Ge2SnS3 (space group Pmmn) was studied in PET-OMAD-S (machine-learned potential), where its volume equals 21.0 Å³ per atom.

Within optB88-vdW, tetragonal strontium titanium trioxide (space group I4/mcm) is found to have a volume of 12.2 Å³ per atom. In the lab, it shows a volume of 11.84 Å³/atom (diffraction).

AsTe (space group Cmcm) was studied in r²SCAN+rVV10, where its volume equals 26.5 Å³ per atom.

Within r2SCAN meta-GGA, Ba5V5O14 (space group P-3m1) is found to have a volume of 14.5 Å³ per atom.

Ta2WSiC4 (space group P3m1) was studied in PET-MAD-S 1.6 (machine-learned potential), where its volume equals 12.8 Å³ per atom.

CoFeAs (space group F-43m) was studied in MS-B86bl, where its volume equals 13.0 Å³ per atom.

Within DFT (PBEsol), Rb2HCl (space group P4/mmm) is found to have a volume of 32.2 Å³ per atom.

InGaAsSb (space group Pmmn) was studied in MACE-MPA-0 (machine-learned potential) (remark: doubtful), where its volume equals 24.7 Å³ per atom.

GeBi2Sb2S7 (space group P3m1) was studied in r²SCAN+rVV10, where its volume equals 24.2 Å³ per atom.

Y2NbVO8 (space group I-4m2) (+0.5% biaxial strain in the (110) plane) was studied in HSE06 hybrid DFT, where its volume equals 13.9 Å³ per atom.

Pb2CGe (space group R3m) (under uniaxial strain of +0.75% in the [0001] direction) was studied in PET-OMat-S (machine-learned potential), where its volume equals 26.2 Å³ per atom.

Within r²SCAN+D3(BJ), WMoAs2Br2 (space group P3m1) (+2% biaxial strain in the (0001) plane) is found to have a volume of 21.1 Å³ per atom.

InAl4P4As (space group Imm2) was studied in SOGGA11, where its volume equals 21.9 Å³ per atom.

Within SevenNet-l3i5 (machine-learned potential), potassium hexafluorobismuthate(V) (space group R-3) is found to have a volume of 17.4 Å³ per atom. Measurements on KBiF6 (P-4c2) find a volume of 17.33 Å³/atom (diffraction).

Within HSE06 hybrid DFT, cobalt disilicide (space group C2/m) is found to have a volume of 12.2 Å³ per atom. In the lab, CoSi2 (Fm-3m) shows a volume of 12.87 Å³/atom (diffraction).

Within r2SCAN meta-GGA, MoFe2Pt (space group I-4m2) (remark: doubtful) is found to have a volume of 13.6 Å³ per atom.

Within BEEF-vdW, Mn2Pd4InSn (space group R-3m) (ferromagnetic) is found to have a volume of 17.0 Å³ per atom.

C4H6O2S2 (space group P-1) (under 1.5 GPa pressure) was studied in r²SCAN+rVV10, where its volume equals 9.5 Å³ per atom. In the lab, C4H6O2S2 (P-1) at ambient pressure shows a volume of 10.92 Å³/atom (153 K, diffraction).

Within PET-OMAD-S+D3(BJ) (machine-learned potential), elemental sulfur (space group Pnnm) (+2.4% isotropic strain within the (010) plane) is found to have a volume of 23.4 Å³ per atom. As measured, unstrained S (Pnnm) has a volume of 26.05 Å³/atom (diffraction).

Within DFT (PBEsol), ZrPtSn2S8 (space group C2/m) is found to have a volume of 22.1 Å³ per atom.

Ti5RuFe4 (space group P4/mmm) (under uniaxial strain of +0.8% in the [110] direction) was studied in DFT (PBEsol), where its volume equals 12.8 Å³ per atom.

V3Nb5 (space group P4/mmm) was studied in r2SCAN meta-GGA, where its volume equals 16.3 Å³ per atom.

Within PET-MAD-S 1.6 (machine-learned potential), As3InS6 (space group Cmc21) is found to have a volume of 25.7 Å³ per atom.

In3Ga2N5 (space group I-4m2) was studied in r2SCAN meta-GGA, where its volume equals 13.8 Å³ per atom.

MgMn2PbO6 (space group R3) was studied in r2SCAN meta-GGA, where its volume equals 10.6 Å³ per atom.

Zr4CuZnGa2 (space group R-3m) was studied in r2SCAN meta-GGA, where its volume equals 18.3 Å³ per atom.

Within MS-B86bl, VRu3 (space group Pm-3m) is found to have a volume of 13.4 Å³ per atom.

Ga7As6Sb (space group R3m) was studied in DFT (PBEsol), where its volume equals 23.5 Å³ per atom.

Sr3MoS6 (space group P21/c) was studied in r2SCAN meta-GGA, where its volume equals 25.1 Å³ per atom.

Tl2Al2Se3S (space group Pm) was studied in r2SCAN meta-GGA, where its volume equals 30.0 Å³ per atom.

MgTaCo6 (space group P4/mmm) was studied in EAM (force field), where its volume equals 13.2 Å³ per atom.

Within r2SCAN meta-GGA, Sr2LuNbO6 (space group C2/m) is found to have a volume of 13.9 Å³ per atom.